compound  space group  system  lab value  functional  remark  result
Ga₅P₄Bi  R3m  -  -  GFN1-xTB (tight binding)  -  volume 25.1 Å³ per atom
2H-tungsten diselenide  -  -  volume = 20.15 Å³/atom (diffraction)  PET-OMat-S+D3(BJ) (machine-learned potential)  -  volume 20.0 Å³ per atom
Bi₂AlBaLi  I4̄m2  -  -  PET-OMat-S (machine-learned potential)  without LO-TO splitting  highest zone-center phonon frequency 295 cm⁻¹
Zn₃PbSSe₃  Cm  -  -  HSE06  without LO-TO splitting  highest zone-center phonon frequency 323 cm⁻¹
Cd3Zn3S2Te4  Cm  -  -  r2SCAN  -  formation energy -0.60 eV per atom
MgHgS2  R-3m  -  -  PET-MAD-S 1.6+D3(BJ) (machine-learned potential)  -  lowest optical phonon at the zone centre (negative if imaginary) 85.95 cm⁻¹
SnRhZrLi  F4̄3m  -2.25% (001) biaxial strain  -  PBEsol  -  energy relative to the unstrained cell 10.75 meV/atom; mean in-plane stress, positive in tension -4.636 GPa
Zn₂CuNiAu₂Ti₂  P4̄m2  -  -  PET-OMat-S (machine-learned potential)  -  lowest optical phonon at the zone centre (negative if imaginary) -29.69 cm⁻¹
CuFeC₅N₆O  I4mm  -2.4% (001) biaxial strain  -  r2SCAN  without LO-TO splitting  highest zone-center phonon frequency 2334 cm⁻¹
BiZnS₂I  C2/m  -  -  HSE06  -  lowest optical phonon at the zone centre (negative if imaginary) -82.82 cm⁻¹
CoZr₅  P4/mmm  -  -  r2SCAN  -  density of states within about 0.2 eV of the Fermi level 1.065 states/eV per atom
Al2Ge  P-3m1  -  -  rVV10  -  lowest optical phonon at the zone centre (negative if imaginary) 162.2 cm⁻¹
K₂CsOCl  P4/mbm  -  -  v2-sregTM  doubtful  hole mass (harmonic mean over directions) 0.868 m_e
Au₈La₂SrBa  Immm  -  -  BEEF-vdW  -  formation energy -0.80 eV per atom
CuCo₂Ta₃  P3̄m1  -  -  PET-OMat-S (machine-learned potential)  -  lowest optical phonon at the zone centre (negative if imaginary) 64.02 cm⁻¹
GaAlIn₂Te₆  P1  -  -  DD-PBE0  -  calculated smallest direct gap 1.320 eV
Cs2NaP  P63/mmc  -  -  AM05  -  volume 40.1 Å³ per atom
Ni₄Pt₄Sr₃Ba  Pmm2  -  -  r2SCAN  -  volume 18.6 Å³ per atom
AlCo₇  Fm3̄m  -1.5% strain applied along the [001] axis  -  MEAM (force field)  without LO-TO splitting  highest zone-center phonon frequency 319 cm⁻¹
SrSiF  R3̄m  -  -  r2SCAN  -  lowest optical phonon at the zone centre (negative if imaginary) 92.53 cm⁻¹; mean electronic relative permittivity 7.715; long-wavelength refractive index (mean over directions) 2.778
Sn₂Ge₂STe₃  R3m  -  -  SevenNet-0 (machine-learned potential)  -  volume 29.3 Å³ per atom
NbTaSrBa₃O₉  P3m1  -  -  HSE06+BSE  -  binding energy of the lowest direct exciton 0.770 eV; energy of the lowest bright exciton 4.161 eV; refractive index at 589 nm with excitons 2.180
Ca₂SrSi  P4/mmm  keeping the SrCa₂Ga lattice  -  r2SCAN  -  resistivity times mean free path, ρλ (in the basal plane) 20.47 10⁻¹⁶ Ω m²; resistivity times mean free path, ρλ (along c) 16.40 10⁻¹⁶ Ω m²
yttrium orthoaluminate  P3m1  -2% (0001) biaxial strain  -  DD-r2SCANH  -  calculated smallest direct gap 6.255 eV
GaHg₂CuTeS₃  Cm  -  -  r2SCAN  -  volume 24.2 Å³ per atom
InAuHf  F4̄3m  -  -  PET-MAD-S 1.6 (machine-learned potential)  without LO-TO splitting  highest zone-center phonon frequency 161 cm⁻¹
B20 cobalt monosilicide  P2₁3  -  -  PBEsol  -  volume 10.5 Å³ per atom
GaRu₂Ti₃  P4/mmm  -  -  MS-B86bl  -  formation energy -0.67 eV per atom
GaPd₂Ba  R3̄m  -  -  HSE06  -  formation energy -0.82 eV per atom
Y2ZnSi2  Immm  -  -  PBEsol  -  formation energy -0.70 eV per atom
NaCs₂AsBr₆  Fm3̄m  -  -  PBEsol  -  formation energy -1.39 eV per atom
ZnMg₂O₃  I4/mmm  -1.2% strain applied along the [110] axis  -  evGW0@PBEsol  doubtful: differences from other cells or methods may come from unequal k-meshes, smearings or other settings  calculated band gap 4.90 eV